Simulation summary

Task: estimate the DSH result for CsRbLa2O4 (space group P-6m2).
Answer: theoretical widest gap near the Fermi level 5.884 eV and theoretical gap between filled and empty levels 5.884 eV

Task: estimate the HSE06 hybrid DFT result for a substitutional Te impurity at the S site in Zn4SSe3 (space group Amm2) (doped with 16.7% tellurium).
Answer: theoretical widest gap near the Fermi level 2.427 eV and theoretical gap between filled and empty levels 2.427 eV

Task: estimate the DD-r2SCANH result for Ba3FeO4 (space group R-3c).
Answer: theoretical widest gap near the Fermi level 3.728 eV, theoretical gap between filled and empty levels 3.728 eV and largest spin moment on one atom 3.379 μB

Q: What does RS-DDH give for a substitutional Se impurity at the O site (next to 2 Al and 1 Ti) in tialite (Al2TiO5) (substituted fraction x = 1/30)?
A: The theoretical widest gap near the Fermi level is 4.258 eV and the theoretical gap between filled and empty levels is 4.258 eV.

Q: What does r2SCAN50 give for a neutral Cs vacancy (site 3 of 3) in Cs3RbCd2Pb2 (space group Pm) (32-atom supercell) (remark: doubtful)?
A: The theoretical widest gap near the Fermi level is 1.683 eV and the theoretical gap between filled and empty levels is 1.683 eV.

Q: What does HSE06 hybrid DFT give for a substitutional Cl impurity at the S site in Y2S2Se (space group Immm) (substituted fraction x = 1/14)?
A: The theoretical widest gap near the Fermi level is 2.662 eV and the theoretical gap between filled and empty levels is 0.000 eV.

Task: estimate the HISS result for a neutral Ti vacancy in a sheet of TiSnS3Se (36-atom cell).
Answer: theoretical widest gap near the Fermi level 1.023 eV and theoretical gap between filled and empty levels 1.023 eV

Task: estimate the r2SCAN+rVV10 result for BaOsCoO6 (space group P312).
Answer: theoretical widest gap near the Fermi level 0.563 eV and theoretical gap between filled and empty levels 0.563 eV

When ScNbO4 (P2/c) is measured, the optical gap is 4.8 eV (from a fit with excitons, not a Tauc plot, at room temperature, by diffuse reflectance, on a powder).
Q: What does DD-r2SCANH give for Mo substituting for Sc in wolframite-type ScNbO4 (space group P2/c) (1 in 4)?
A: The theoretical widest gap near the Fermi level is 3.038 eV, the theoretical gap between filled and empty levels is 3.038 eV, the net spin moment of the cell is 3 μB and the largest spin moment on one atom is 1.938 μB.

Q: What does PBEsol+D3 give for a substitutional Ga impurity at the Si site in MgLa2SiO6 (space group R-3) (substituted fraction x = 1/4) (remark: doubtful: the moment doesn't fit the electron count, so bands are partly filled on this k-mesh)?
A: The theoretical widest gap near the Fermi level is 4.064 eV and the theoretical gap between filled and empty levels is 0.000 eV.

Task: estimate the TASK result for Lu substituting for Sc (site 1 of 2) in Sc4In3N7 (space group R3) (25% Lu).
Answer: theoretical widest gap near the Fermi level 2.707 eV and theoretical gap between filled and empty levels 2.707 eV

In the lab, Al0.5In0.5N (alloy, wurtzite, P63mc) shows an optical gap of 2.56 eV (film, sputtered on sapphire, degenerate n-type 10^20-10^21 cm-3, Burstein-Moss shifted).
Task: estimate the M05 result for a neutral In antisite on the Al site (site 1 of 2) in InAlN2 (space group R3m) (32-atom supercell).
Answer: theoretical widest gap near the Fermi level 2.522 eV and theoretical gap between filled and empty levels 2.522 eV

Q: What does HSE06 hybrid DFT give for a substitutional Se impurity at the Te site in Pb7S6Te (space group R-3m) (substituted fraction x = 1/4)?
A: The theoretical widest gap near the Fermi level is 0.769 eV and the theoretical gap between filled and empty levels is 0.769 eV.

Task: estimate the B3PW91 result for Mg2Ni3O8 (space group C2/m).
Answer: theoretical widest gap near the Fermi level 2.856 eV and theoretical gap between filled and empty levels 2.856 eV

Q: What does LC-ωPBE give for BaSc2O4 (space group I4_1/amd)?
A: The theoretical widest gap near the Fermi level is 10.31 eV and the theoretical gap between filled and empty levels is 10.31 eV.

Task: estimate the r2SCAN meta-GGA result for Ba2RuInO6 (space group Fm-3m) (remark: not the ground state).
Answer: theoretical widest gap near the Fermi level 1.102 eV and theoretical gap between filled and empty levels 1.102 eV

Task: estimate the HSE06 hybrid DFT result for a neutral B vacancy in CaB2SnO6 (space group R-3) (40-atom cell) (remark: doubtful).
Answer: theoretical widest gap near the Fermi level 2.435 eV

When MgMoO4 (C2/m) is measured, the band gap is 4.97 eV (single crystal, optical absorption edge).
Task: estimate the rSCAN result for β-MgMoO4.
Answer: theoretical widest gap near the Fermi level 4.081 eV and theoretical gap between filled and empty levels 4.081 eV

Q: What does HSE06 hybrid DFT give for a substitutional Au impurity at the Cd site (site 1 of 3) in MgCd3S4 (space group P3m1) (substituted fraction x = 1/12) (remark: doubtful: a missing or small moment may come from starting with too little spin, or none)?
A: The theoretical widest gap near the Fermi level is 1.856 eV, the theoretical gap between filled and empty levels is 0.000 eV, the net spin moment of the cell is 0.000 μB and the largest spin moment on one atom is 0.000 μB.

Task: estimate the DFT (PBEsol) result for a substitutional Zn impurity at the Hg site in Cd5HgS3Se3 (space group P3m1) (substituted fraction x = 1/4).
Answer: theoretical widest gap near the Fermi level 0.317 eV and theoretical gap between filled and empty levels 0.317 eV

Q: What does BLYP give for a neutral Ba-on-Pb antisite in BaPbCl4 (space group P4/mmm) (24-atom cell)?
A: The theoretical widest gap near the Fermi level is 3.734 eV and the theoretical gap between filled and empty levels is 3.734 eV.

Experimentally, CuGeO3 (Pmma) has a band gap of 3.5 eV (orthorhombic chain germanate, optical absorption).
Task: estimate the r2SCAN+D3(BJ)-ATM result for orthorhombic CuGeO3 (space group Pmma) (remark: not the ground state).
Answer: theoretical widest gap near the Fermi level 1.025 eV and theoretical gap between filled and empty levels 1.025 eV

Task: estimate the r2SCAN+SOC result for a substitutional C impurity at the P site in GaB4P4Sb (space group I-4) (substituted fraction x = 1/16).
Answer: theoretical widest gap near the Fermi level 1.075 eV and theoretical gap between filled and empty levels 0.000 eV

Task: estimate the HSE06@PBE result for a neutral O vacancy (next to 1 Ge and 2 Si) in GeSiO4 (space group P2_1/c) (36-atom supercell).
Answer: theoretical widest gap near the Fermi level 4.077 eV and theoretical gap between filled and empty levels 4.077 eV

Task: estimate the CAM-B3LYP result for In substituting for Bi in Bi2O2Se (space group I4/mmm) (10% In).
Answer: theoretical widest gap near the Fermi level 3.879 eV and theoretical gap between filled and empty levels 3.879 eV

Q: What does r2SCAN meta-GGA give for a substitutional Cl impurity at the F site in CrNiF6 (space group R-3) (substituted fraction x = 1/24)?
A: The theoretical widest gap near the Fermi level is 1.503 eV and the theoretical gap between filled and empty levels is 0.205 eV.

Q: What does r2SCAN-L give for YSO (space group Cmce)?
A: The theoretical widest gap near the Fermi level is 1.500 eV and the theoretical gap between filled and empty levels is 1.500 eV.

Experimentally, Ag2HgI4 (I-4) has a band gap of 2.45 eV (nanostructure, diffuse reflectance).
Q: What does HSE06 hybrid DFT give for Ag2HgI4 (space group I-42m)?
A: The theoretical widest gap near the Fermi level is 2.355 eV and the theoretical gap between filled and empty levels is 2.355 eV.

Q: What does CAM-B3LYP give for a substitutional N impurity at the O site in RaBiO2I (space group C2/c) (substituted fraction x = 1/12) (remark: doubtful: the cell isn't fully relaxed)?
A: The theoretical widest gap near the Fermi level is 4.974 eV, the theoretical gap between filled and empty levels is 4.974 eV, the net spin moment of the cell is 1 μB and the largest spin moment on one atom is 0.787 μB.

Q: What does Hartree-Fock give for Mn2Cr3AlS8 (space group R-3m)?
A: The theoretical widest gap near the Fermi level is 9.339 eV and the theoretical gap between filled and empty levels is 9.339 eV.

Q: What does vdW-DF give for Rb2MgMnF6 (space group Fm-3m)?
A: The theoretical widest gap near the Fermi level is 2.989 eV and the theoretical gap between filled and empty levels is 2.989 eV.

Task: estimate the PBEsol0+SOC result for Ge3Si4 (space group R-3m).
Answer: theoretical widest gap near the Fermi level 1.433 eV and theoretical gap between filled and empty levels 1.433 eV